DFT results

Within r²SCAN, spinel Cr2CdSe4 in Fd-3m, cubic is found to have an elastic constant C33 of 97.4 GPa, an elastic constant C44 of 37.5 GPa and an elastic constant C66 of 37.5 GPa. Within revPBE+D3, C-type Lu2O3 is found to have a lattice constant a of 10.394 Å. Measurements on it find a = 10.375 Å (C-type (cubic Mn2O3 type)). Hg2SO4 in P2/c was studied in r2SCAN+rVV10, where its formation energy equals -1.1 eV/atom. In the lab, it shows a formation enthalpy of -743.09 kJ/mol (298 K). Within MS2, CuH in P6_3mc, hexagonal is found to have a formation energy of 0.2 eV/atom. In the lab, it shows a formation enthalpy of 5.1 kcal/mol (298 K). C15 ZrZn2 in Fd-3m was studied in GGA-PBE, where its volume equals 17 Å³/atom. In experiments on ZrZn2 (Fd-3m), the volume is 16.86 Å³/atom (diffraction). Within r2SCANh, spinel WNa2O4 is found to have an electronic permittivity of 2.68. spinel MoAg2O4 was studied in r2SCAN0 (remark: the highest of several), where its LO phonon at Γ equals 919 cm⁻¹. Within r2SCANh, Ga5Gd3O12 in Ia-3d, cubic (remark: in its own antiferromagnetic order) is found to have a magnetic moment of 0.0 μB/atom. Within OFR2, chalcopyrite MgSiP2 in I-42d is found to have a computed least direct gap of 1.41 eV. Measurements on it find a band gap of 2.34 eV (chalcopyrite, UV-vis-NIR transmittance). Within PBE+D3, rock-salt KBr is found to have an isotropic shear modulus of 8.36 GPa, an isotropic Young's modulus of 21.4 GPa, an isotropic Poisson's ratio of 0.278, an elastic constant C11 of 40.0 GPa, an elastic constant C12 of 4.1 GPa and an elastic constant C13 of 4.1 GPa. As measured, KBr (Fm-3m) has a shear modulus of 7.9 GPa, a Young's modulus of 27 GPa, a Poisson's ratio of 0.3 (rocksalt), a C11 of 35 GPa (single crystal, 298 K, adiabatic) and a C12 of 5.8 GPa (cubic, single crystal, 298 K). full-Heusler TiRu2Ge was studied in PBE0, where its volume equals 14 Å³/atom. A15 Mo3Al in Pm-3n was studied in B3LYP, where its lattice constant a equals 4.969 Å. In the lab, it shows a = 4.95 Å (A15). Within revTPSS, AlB2-type CrB2 (remark: in its own antiferromagnetic order) is found to have a magnetic moment of 0.0 μB/atom. Within BLYP, rock-salt CsH in Fm-3m is found to have a volume of 36 Å³/atom. When CsH (Fm-3m) is measured, the volume is 32.40 Å³/atom (diffraction). CrB-type ScSi was studied in r2SCAN+D4, where its formation energy equals -0.9 eV/atom. Within PBEsol, at 300 K with vibrations, on the crystal relaxed again in that, β-AlCo is found to have a volume of 11 Å³/atom.